Computed values

crystal & space group & system & functional & remark & result & experiment \\
\hline
V2S3 (vanadium(III) sulfide) & P-1 & Br_S center (site 2 of 3), substitution level 1/18 & PBEsol & - & electronic DOS in a window of about ±0.4 eV centered on the Fermi energy 0.628 states/eV per atom; spin polarisation near the Fermi level 15.32 %; total magnetic moment per cell 7.055 μ_B; largest atomic spin magnetic moment 1.529 μ_B & - \\
Fe3GeTe2 (FGT) & P63/mmc & V_Fe⁰ center (11-fold site), 36-atom supercell & r2SCAN+D3(BJ) & - & electronic DOS in a window of about ±0.4 eV centered on the Fermi energy 0.590 states/eV per atom; spin polarisation near the Fermi level -19.09 %; total magnetic moment per cell 41.15 μ_B; largest atomic spin magnetic moment 2.824 μ_B & - \\
A15 Nb3Rh & - & - & HSE06 & - & electronic DOS in a window of about ±0.4 eV centered on the Fermi energy 0.543 states/eV per atom & - \\
Ti3V3Pb2O & P1 & - & r2SCAN-L & - & electronic DOS in a window of about ±0.4 eV centered on the Fermi energy 0.754 states/eV per atom & - \\
CsF2 & I4/mmm & K_Cs center, 20% K substitution & HSE12s+SOC & doubtful: the cell isn't fully relaxed & electronic DOS in a window of about ±0.4 eV centered on the Fermi energy 0.449 states/eV per atom & - \\
Ti4VCrN6 & C2/m & Vac_Ti⁰ center (site 2 of 2), 24-atom supercell & PBEsol & doubtful & electronic DOS in a window of about ±0.4 eV centered on the Fermi energy 0.414 states/eV per atom; spin polarisation near the Fermi level 1.13 %; total magnetic moment per cell 2.213 μ_B; largest atomic spin magnetic moment 1.689 μ_B & - \\
SrCaAuSi3 & Fmmm & neutral Sr-on-Ca antisite, 24-atom cell & r2SCAN & - & electronic DOS in a window of about ±0.4 eV centered on the Fermi energy 0.195 states/eV per atom & - \\
A15 Nb3Ir & - & Sb_Ir center, substitution level 1/8 & HISS & - & electronic DOS in a window of about ±0.4 eV centered on the Fermi energy 0.502 states/eV per atom & - \\
Ba5Ga5Sn & P-6m2 & As_Sn center, substitution level 1/4 & optPBE-vdW & - & electronic DOS in a window of about ±0.4 eV centered on the Fermi energy 0.399 states/eV per atom & - \\
Mg3HfNi8 & Cm & V_Ni⁰ center (site 1 of 4), 36-atom supercell & BEEF-vdW & - & electronic DOS in a window of about ±0.4 eV centered on the Fermi energy 0.869 states/eV per atom & - \\
La2Pt3AuAl4 & P-4m2 & neutral Au vacancy, 40-atom cell & HSE06 & - & electronic DOS in a window of about ±0.4 eV centered on the Fermi energy 0.561 states/eV per atom & - \\
CeNi9Si2 & I41/amd & - & r2SCAN+rVV10 & - & electronic DOS in a window of about ±0.4 eV centered on the Fermi energy 1.061 states/eV per atom & - \\
Ti6GaSn2 & P31m & H_i⁰ center, 27-atom supercell & r2SCAN & - & electronic DOS in a window of about ±0.4 eV centered on the Fermi energy 0.774 states/eV per atom & - \\
La8AsTe4S3 & R-3m & Te_S⁰ center, 32-atom supercell & rev-vdW-DF2 & - & electronic DOS in a window of about ±0.4 eV centered on the Fermi energy 0.435 states/eV per atom & - \\
Co2GeO4 & Fd-3m & - & LDA & - & electronic DOS in a window of about ±0.4 eV centered on the Fermi energy 0.646 states/eV per atom; spin polarisation near the Fermi level -96.27 %; largest atomic spin magnetic moment 2.517 μ_B & ordered moment = 3 μB (for Co, roughly) \\
CaPt2AuO6 & C2/m & F_O center (3-fold site), substitution level 1/18 & HSE03 & - & electronic DOS in a window of about ±0.4 eV centered on the Fermi energy 0.214 states/eV per atom & - \\